MgHgZn2Se4 [P-4m2], -4.5% biaxial strain in the (001) plane | WC | minimum optical phonon frequency ω<sub>min</sub> at the Γ point (imaginary modes negative) 12.70 cm^-1
defect chalcopyrite Al<sub>2</sub>ZnSe<sub>4</sub> | DFT-r2SCAN | average volume per atom 24 Å³ per atom; vs lab value: volume 23.58 Å³/atom (diffraction)
BaMnO2 [Cmcm] | MACE-MPA-0 (machine-learned potential) (remark: doubtful: it relaxed to a cell whose proportions differ from the given one's by over 8%; without LO-TO splitting) | ω<sub>max</sub>(Γ) 466 cm^-1
Au<sub>4</sub>Y [I4/mmm] | DFT-r2SCAN (remark: without LO-TO splitting) | ω<sub>max</sub>(Γ) 172 cm^-1
MgAuLaSb<sub>2</sub> [P3m1] | DFT-PBEsol | G<sub>VRH</sub> 18.19 GPa | Young's modulus (Voigt–Reuss–Hill average) 48.94 GPa | elastic stiffness constant C<sub>11</sub> 109.3 GPa | elastic stiffness constant C<sub>12</sub> 39.50 GPa | elastic stiffness constant C<sub>13</sub> 32.91 GPa
AlAu<sub>2</sub>Hf [Fm-3m] | DFT-PBEsol | DOS within ~0.2 eV of E<sub>F</sub> 0.299 states/eV per atom | avg. Fermi velocity v<sub>F</sub> 8.105 10⁵ m/s | orientationally averaged unscreened plasma frequency 5.743 eV | ⟨ρλ⟩ (orientational average) 13.45 10⁻¹⁶ Ω m²
Sr<sub>4</sub>AsBiO [I4mm] | r2SCAN+D3(BJ)-ATM | effective mass of electrons 0.26 mₑ
LiNbIrIn [F-43m] | BLYP (remark: without LO-TO splitting) | ω<sub>max</sub>(Γ) 366 cm^-1
InTl<sub>2</sub>Co<sub>4</sub>Mn [Pmmm] | SevenNet-l3i5 (machine-learned potential) (remark: doubtful: it relaxed to a cell whose proportions differ from the given one's by over 8%) | average volume per atom 16 Å³ per atom
ordered NbW<sub>0.5</sub>Mo<sub>1.5</sub> [Cmm2] | PET-OMAD-S (machine-learned potential) | minimum optical phonon frequency ω<sub>min</sub> at the Γ point (imaginary modes negative) 60.57 cm^-1
SiP [P-3m1], under biaxial strain of +2% in the (0001) plane | optB88-vdW | average volume per atom 22 Å³ per atom; vs lab value: unstrained SiP (Cmc21): volume 20.64 Å³/atom (293 K, diffraction)
TeSe<sub>2</sub> [C2] | DFT (LDA) | theoretical E<sub>gap</sub> 0.5 eV
Ca3STe2 [I4/mmm] | DFT-PBEsol | m<sub>h</sub>* (harmonic average over directions) 0.314 mₑ | G<sub>VRH</sub> 28.99 GPa | Young's modulus (Voigt–Reuss–Hill average) 71.41 GPa | elastic stiffness constant C<sub>11</sub> 80.26 GPa | elastic stiffness constant C<sub>12</sub> 35.22 GPa
AlCoCuTi [F-43m], fixed TiIrCoAl cell | DFT (LDA) | DOS within ~0.2 eV of E<sub>F</sub> 0.912 states/eV per atom | avg. Fermi velocity v<sub>F</sub> 2.408 10⁵ m/s | maximum atom-resolved spin moment 0.000 μB
NiBaF<sub>6</sub> [R-3m], uniaxial [1-100] strain of +1% | r2SCAN0 | theoretical E<sub>gap</sub> 4.9 eV
RuTa<sub>2</sub>CN<sub>2</sub> [Pm] | r2SCAN+SOC | average volume per atom 11 Å³ per atom
InY [Pm-3m], fixed YAg cell | DFT-r2SCAN | mean nearest-neighbour (NN) spacing 3.139 angstrom | average distance from the In site to its 8 nearest neighbors 3.139 angstrom
ordered In<sub>0.6</sub>Ga<sub>0.4</sub>As<sub>0.2</sub>Sb<sub>0.8</sub> [R3m], uniaxial [0001] strain of -1.5% | PET-OMAD-S (machine-learned potential) | minimum optical phonon frequency ω<sub>min</sub> at the Γ point (imaginary modes negative) 25.86 cm^-1
ordered CaGe<sub>2</sub>As<sub>1.5</sub>P<sub>0.5</sub> [Pm] | DFT-HSE06 (remark: doubtful: it includes the strain energy of another functional's geometry) | E<sub>form</sub> -0.4 eV atom⁻¹
NbCuNa<sub>2</sub>S<sub>4</sub> [I-42m] | DFT-r2SCAN | average volume per atom 24 Å³ per atom
Zn<sub>4</sub>CaO<sub>5</sub> [I4/mmm] | rigid-ion Morse (force field) (remark: without LO-TO splitting) | ω<sub>max</sub>(Γ) 724 cm^-1
MnFePtGa [F-43m] | MACE-MPA-0 (machine-learned potential) | bulk modulus B 165 GPa
CdK<sub>2</sub>RbCsAs<sub>2</sub> [R3m] | B1WC | average volume per atom 41 Å³ per atom
FeLiF<sub>4</sub> [Cmmm] | DFT-r2SCAN (remark: doubtful) | m<sub>h</sub>* (harmonic average over directions) 1.970 mₑ
AuCuRuV [Pmmm] | DFT-r2SCAN (remark: doubtful; without LO-TO splitting) | ω<sub>max</sub>(Γ) 234 cm^-1
Zn<sub>2</sub>Pt<sub>2</sub>Ba [I4/mmm], +3.38% [100]/[001] shear strain | r2SCAN+SOC | DOS within ~0.2 eV of E<sub>F</sub> 0.371 states/eV per atom
ordered CSi<sub>0.5</sub>Ge<sub>1.5</sub> [Imm2] | DFT-r2SCAN | DOS within ~0.2 eV of E<sub>F</sub> 0.152 states/eV per atom
CdHgZn5Se7 [R3m] | Stillinger-Weber (force field) | minimum optical phonon frequency ω<sub>min</sub> at the Γ point (imaginary modes negative) 25.14 cm^-1
Pd<sub>2</sub>Mg<sub>3</sub>Ca<sub>2</sub> [C2/m] | DFT-r2SCAN | DOS within ~0.2 eV of E<sub>F</sub> 0.480 states/eV per atom
ordered In<sub>0.375</sub>Ga<sub>0.625</sub>P<sub>0.25</sub>As<sub>0.75</sub> [R3m], under biaxial strain of +1.6% in the (0001) plane | DFT-HSE06 | average volume per atom 25 Å³ per atom
InCuNb<sub>4</sub> [I422] | SCAN | DOS within ~0.4 eV of E<sub>F</sub> 0.867 states/eV per atom
AlZnV<sub>4</sub>C<sub>2</sub> [P-6m2] | optB86b-vdW | average volume per atom 12 Å³ per atom